With PBE, we obtain for SnGeSb4Se8 in No. 8 (+1.5% uniaxial strain parallel to [100]) a lattice constant a of 13.21 Å, a b lattice parameter of 5.780 Å, a cell length c of 11.80 Å, a calculated density of 5.286 g/cm^3, a mean NN distance of 2.670 Å and a shortest Sb–neighbor distance in the first coordination shell of 2.626 Å.
Calculations on GeSb2Se2Te2 in No. 160 with rVV10 yield a lattice constant a of 4.221 Å, a cell length c of 40.81 Å, a calculated density of 5.768 g/cm^3 and a mean NN distance of 2.934 Å.
Calculations on CoAu2F8 in P21/c with PBE+U yield a lattice constant a of 5.618 Å, a b lattice parameter of 5.825 Å, a cell length c of 11.07 Å and a conventional unit cell angle β of 110.1 °.
Calculations on Zr2InB in No. 194 with r2SCAN yield a lattice constant a of 3.452 Å, a cell length c of 15.36 Å, a calculated density of 6.453 g/cm^3, a mean NN distance of 2.592 Å, a shortest B–neighbor distance in the first coordination shell of 2.379 Å and a maximum distance from B to its first-shell neighbors of 2.379 Å.
With PBE+D3(BJ), we obtain for NbW2ReSe8 in No. 156 a lattice constant a of 3.327 Å, a cell length c of 25.08 Å, a calculated density of 8.830 g/cm^3 and a mean NN distance of 2.544 Å.
Calculations on Ag2CoMnF7 in No. 74 with PBE+U yield a lattice constant a of 7.445 Å, a b lattice parameter of 10.61 Å and a cell length c of 7.878 Å.
With PBE+D3(BJ), we obtain for Sb2Se2Te in No. 160 (biaxial ε_∥ = +2%, (0001) plane) a lattice constant a of 4.190 Å, a cell length c of 27.97 Å, a calculated density of 6.199 g/cm^3, a mean NN distance of 2.927 Å, a shortest Se–neighbor distance in the first coordination shell of 2.844 Å and a maximum distance from Se to its first-shell neighbors of 3.024 Å. In the lab, unstrained Sb2Se2Te (R3m) shows a = 4.112, c = 29.495 Å (diffraction).
With PBE, we obtain for K2NaGaP2 in No. 72 (-1.5% uniaxial strain parallel to [010]) a lattice constant a of 6.688 Å, a b lattice parameter of 14.41 Å, a cell length c of 6.457 Å, a calculated density of 2.485 g/cm^3, a mean NN distance of 2.804 Å and a shortest P–neighbor distance in the first coordination shell of 2.478 Å. Experimentally, K2NaGaP2 (Ibam) has a = 6.613, b = 14.49, c = 6.401 Å (diffraction, on the paper's own axes). Experimentally, unstrained K2NaGaP2 (orthorhombic, Ibam) has a density of 2.521 g/cm³ (X-ray density).
Calculations on Zn2GeSiN4 in No. 7 with PBEsol yield a lattice constant a of 5.109 Å, a b lattice parameter of 6.330 Å, a cell length c of 5.338 Å, a calculated density of 5.531 g/cm^3, a mean NN distance of 1.845 Å and a conventional unit cell angle β of 90.02 °.
Calculations on MnZnTe2 in No. 8 with PBE yield a lattice constant a of 7.521 Å, a b lattice parameter of 4.404 Å, a cell length c of 7.667 Å, a calculated density of 5.196 g/cm^3, a mean NN distance of 2.676 Å and a conventional unit cell angle β of 109.1 °.
With r2SCAN, we obtain for InSbSe3 in No. 160 (pressurized to 8 GPa) a lattice constant a of 3.937 Å, a cell length c of 25.21 Å, a calculated density of 6.970 g/cm^3, a mean NN distance of 2.713 Å and a mean distance d_avg of the 6 nearest atoms from the In site of 2.836 Å. In the lab, InSbSe3 (α, orthorhombic) at ambient pressure shows a density of 6.07 g/cm³.
With PBEsol, we obtain for GeCSe4 in No. 12 a lattice constant a of 11.61 Å, a b lattice parameter of 6.301 Å, a calculated density of 4.198 g/cm^3, a mean NN distance of 2.040 Å, a conventional unit cell angle β of 93.37 ° and a shortest Se–neighbor distance in the first coordination shell of 1.828 Å.
Calculations on Zr4SiC in No. 74 with PBEsol yield a lattice constant a of 6.761 Å, a b lattice parameter of 7.021 Å, a cell length c of 9.878 Å, a calculated density of 5.736 g/cm^3, a mean NN distance of 2.343 Å and a shortest Si–neighbor distance in the first coordination shell of 2.547 Å.
With PBE, we obtain for Sc3InN4 in R-3m (-1.5% uniaxial strain along [1-100]) a lattice constant a of 3.201 Å, a cell length c of 31.48 Å, a calculated density of 5.401 g/cm^3, a mean NN distance of 2.244 Å, a shortest In–neighbor distance in the first coordination shell of 2.300 Å and a maximum distance from In to its first-shell neighbors of 2.332 Å.
Calculations on Mo5Ge3 in No. 140 (biaxial ε_∥ = +1.6%, (001) plane) with PBE yield a lattice constant a of 10.05 Å, a cell length c of 4.935 Å, a calculated density of 9.296 g/cm^3, a mean NN distance of 2.591 Å, a shortest Ge–neighbor distance in the first coordination shell of 2.468 Å and a maximum distance from Ge to its first-shell neighbors of 2.817 Å. When unstrained Mo5Ge3 (W5Si3 type, I4/mcm) is measured, a = 9.837, c = 4.973 Å.
Calculations on Ge3Si3N8 in No. 6 (biaxial ε_∥ = +1.5%, (100) plane) with PBE yield a lattice constant a of 7.826 Å, a b lattice parameter of 3.060 Å, a cell length c of 8.016 Å, a calculated density of 4.154 g/cm^3, a mean NN distance of 1.781 Å and a shortest Ge–neighbor distance in the first coordination shell of 1.834 Å.
Calculations on EuPbTe2 in R-3m (+1.6% uniaxial strain along [0001]) with PBE yield a lattice constant a of 4.621 Å, a cell length c of 23.22 Å, a calculated density of 7.127 g/cm^3, a mean NN distance of 3.291 Å, a shortest Pb–neighbor distance in the first coordination shell of 3.306 Å and a maximum distance from Pb to its first-shell neighbors of 3.306 Å.
With PBE, we obtain for MgCu4Sn in F-43m a lattice constant a of 7.088 Å, a calculated density of 7.410 g/cm^3 and a mean NN distance of 2.643 Å. As measured, it has a = 7.044 Å (cubic, ordered Cu2Mg (C15) type, X-ray diffraction).
Calculations on 4H-SnS2 (biaxial ε_∥ = -1.6%, (0001) plane) with PBE+D3(BJ) yield a lattice constant a of 3.610 Å, a cell length c of 11.80 Å, a calculated density of 4.561 g/cm^3, a mean NN distance of 2.567 Å, a shortest S–neighbor distance in the first coordination shell of 2.567 Å and a maximum distance from S to its first-shell neighbors of 2.568 Å. As measured, unstrained SnS2 (berndtite, P-3m1) has a density of 4.5 g/cm³ (synthetic). As measured, unstrained SnS2 (berndtite-4H, P63mc) has a = 3.65, c = 11.8 Å.
Calculations on Sr2MgReO6 in No. 225 with PBE yield a lattice constant a of 7.973 Å, a calculated density of 6.314 g/cm^3, a mean NN distance of 2.123 Å, a shortest Sr–neighbor distance in the first coordination shell of 2.819 Å and a maximum distance from Sr to its first-shell neighbors of 2.819 Å.
With r2SCAN, we obtain for Hf3Nb3C4 in P3m1 (at 5 GPa) a lattice constant a of 3.202 Å, a cell length c of 15.62 Å, a calculated density of 10.32 g/cm^3, a mean NN distance of 2.190 Å, a shortest C–neighbor distance in the first coordination shell of 2.136 Å and a maximum distance from C to its first-shell neighbors of 2.319 Å.
With rev-vdW-DF2, we obtain for WAsBr in P-6m2 (at 4 GPa) a lattice constant a of 3.110 Å, a cell length c of 13.39 Å, a calculated density of 10.03 g/cm^3, a mean NN distance of 2.623 Å, a shortest W–neighbor distance in the first coordination shell of 2.595 Å and a maximum distance from W to its first-shell neighbors of 2.651 Å.
With PBE, we obtain for LaAgV2O6 in P4/mmm (at 8 GPa) a lattice constant a of 3.796 Å, a cell length c of 7.603 Å, a calculated density of 6.738 g/cm^3, a mean NN distance of 2.038 Å and a mean distance d_avg of the 6 nearest atoms from the V site of 1.904 Å.
With PBEsol, we obtain for SnSi4C5 in No. 156 a lattice constant a of 3.174 Å, a cell length c of 13.06 Å, a calculated density of 4.241 g/cm^3, a mean NN distance of 1.900 Å, a shortest Sn–neighbor distance in the first coordination shell of 2.053 Å and a maximum distance from Sn to its first-shell neighbors of 2.190 Å.
With r2SCAN, we obtain for GeSiO4 in No. 44 (pressurized to 7.5 GPa) a lattice constant a of 5.369 Å, a b lattice parameter of 7.707 Å, a cell length c of 9.021 Å, a calculated density of 2.931 g/cm^3, a mean NN distance of 1.619 Å and a shortest Ge–neighbor distance in the first coordination shell of 1.701 Å.
With PBE, we obtain for CsRbFe4As4 in Cmmm (-1.2% biaxial strain in the (100) plane) a lattice constant a of 5.344 Å, a b lattice parameter of 15.09 Å, a cell length c of 5.246 Å, a calculated density of 5.822 g/cm^3, a mean NN distance of 2.579 Å and a shortest Cs–neighbor distance in the first coordination shell of 3.535 Å.
With PBE, we obtain for S in No. 154 (remark: doubtful) a lattice constant a of 5.170 Å.
With PBEsol, we obtain for half-Heusler TiPtGe in No. 216 a lattice constant a of 5.920 Å, a calculated density of 10.10 g/cm^3, a mean NN distance of 2.563 Å, a shortest Pt–neighbor distance in the first coordination shell of 2.563 Å and a maximum distance from Pt to its first-shell neighbors of 2.563 Å. In experiments on it, a = 5.935 Å (powder, diffraction).
With PBEsol, we obtain for TiMoP in No. 31 a lattice constant a of 3.300 Å, a b lattice parameter of 6.507 Å, a cell length c of 7.817 Å, a calculated density of 6.917 g/cm^3, a mean NN distance of 2.435 Å and a shortest Ti–neighbor distance in the first coordination shell of 2.400 Å.
With PBEsol, we obtain for sudburyite (PdSb) in P63/mmc a lattice constant a of 4.084 Å, a cell length c of 5.576 Å, a calculated density of 9.409 g/cm^3, a mean NN distance of 2.739 Å, a shortest Pd–neighbor distance in the first coordination shell of 2.739 Å and a maximum distance from Pd to its first-shell neighbors of 2.788 Å. Experiment gives PdSb (P63/mmc) a = 4.08 Å (NiAs type) and a density of 9.41 g/cm³ (sudburyite, calculated from X-ray cell).
Calculations on MgZnO2 in P3m1 (+0.5% biaxial strain in the (0001) plane) with PBE yield a lattice constant a of 3.316 Å, a cell length c of 5.180 Å, a calculated density of 4.095 g/cm^3, a mean NN distance of 2.000 Å, a shortest Zn–neighbor distance in the first coordination shell of 2.012 Å and a maximum distance from Zn to its first-shell neighbors of 2.012 Å.
Calculations on In3Al2As5 in No. 160 (biaxial ε_∥ = +1%, (0001) plane) with r2SCAN yield a lattice constant a of 4.236 Å, a cell length c of 51.24 Å, a calculated density of 4.836 g/cm^3, a mean NN distance of 2.547 Å, a shortest As–neighbor distance in the first coordination shell of 2.448 Å and a maximum distance from As to its first-shell neighbors of 2.653 Å.